Calculated properties

At the DFT (r2SCAN) level, G-phase Hf6Ni16Si7 shows a formation energy of -0.8 eV per atom.
At the DFT (PBE) level, LiSi2BO6 [C2] shows a formation energy of -2.6 eV per atom.
According to r2SCAN+rVV10, PdAu2I2Cl2 [P-1] has a formation energy of -0.3 eV per atom.
According to r2SCAN+U+rVV10, Rb2LiMoCl6 [R-3m] has a formation energy of -1.9 eV per atom.
At the DFT (r2SCAN) level, KWSbO6 [Ima2] shows a formation energy of -2.1 eV per atom.
According to DFT (r2SCAN), Ca2TiF6 [P-3m1] has a formation energy of -3.9 eV per atom.
According to DFT (r2SCAN), CaZn2Sb2 [P-3m1] has a formation energy of -0.6 eV per atom.
According to hybrid DFT (HSE06), CaGa2P2 [R-3m] has a formation energy of -0.8 eV per atom.
At the HSE06+D3 level, AgHgI [F-43m] shows a formation energy of 0.0 eV per atom.
At the DFT (PBE) level, CuGaS2 [Pna21] shows a formation energy of -0.6 eV per atom.
According to r2SCAN+U, CoAs2O6 [P-31m] has a formation energy of -1.4 eV per atom.
At the DFT (r2SCAN) level, Rb2Mn3O2(SeO3)2 [C2] shows a formation energy of -1.5 eV per atom.
At the r2SCAN+rVV10 level, KF [Cmmm] (no spin) shows a formation energy of -2.9 eV per atom. As measured, KF (Fm-3m) has a formation enthalpy of -568.7 kJ/mol (298 K, thermochemical table).
At the r2SCAN+U level, Lu3NiCo2O9 [P212121] shows a formation energy of -2.5 eV per atom.
According to DFT (r2SCAN), ZnHfN2 [I-42d] has a formation energy of -1.1 eV per atom.
According to r2SCAN+rVV10, PbTaO4 [P2/c] has a formation energy of -2.3 eV per atom.